formula & symmetry & case & method & remark & result & measured \\
\hline
cubic InCuNi$_2$ & Fm-3m & - & r²SCAN & - & formation energy per atom -0.04 eV atom⁻¹ & - \\
monoclinic SbGa$_3$Se$_6$ & P2$_1$/m & - & r²SCAN+rVV10 & doubtful: it includes the strain energy of another functional's geometry & formation energy per atom -0.49 eV atom⁻¹ & - \\
triclinic NiAlMo$_8$Ti$_2$ & P-1 & at p = 3 GPa & PET-OMat-S (machine-learned potential) & - & V/N 15.2 Å3/atom & - \\
tetragonal Pd$_2$USi$_2$ & I4/mmm & (001) in-plane biaxial strain of +3.6%, no out-of-plane cell relaxation & r²SCAN & - & density of electronic states g(E) within roughly 0.4 eV on either side of the Fermi level 1.002 states/eV per atom; highest spin moment of any atom 2.463 Bohr magnetons; strain energy 61.84 meV/atom; average in-plane normal stress (+ tensile, − compressive) 8.952 GPa & unstrained Pd2USi2 (ThCr2Si2 type, I4/mmm): ordered moment = 2 μB (for U) \\
tetragonal SnZnNa$_2$Se$_4$ & I-42m & at p = 1 GPa & WC & - & V/N 22.6 Å3/atom & - \\
post-perovskite MgGeO3 & Cmcm & -1% biaxial strain in the (100) plane & GGA-PBEsol & - & theoretical bandgap 2.81 eV & unstrained MgGeO3 (Pbca): optical gap = 5.68 eV (polycrystal, 295 K, diffuse reflectance) \\
SrNiAl2 & Cmcm & - & MACE-MPA-0 (machine-learned potential) & - & formation energy per atom -0.42 eV atom⁻¹ & - \\
orthorhombic Sn$_2$CuCo$_2$Ni & Immm & - & GGA-PBEsol & - & magnetization M 0.08 Bohr magnetons per atom & - \\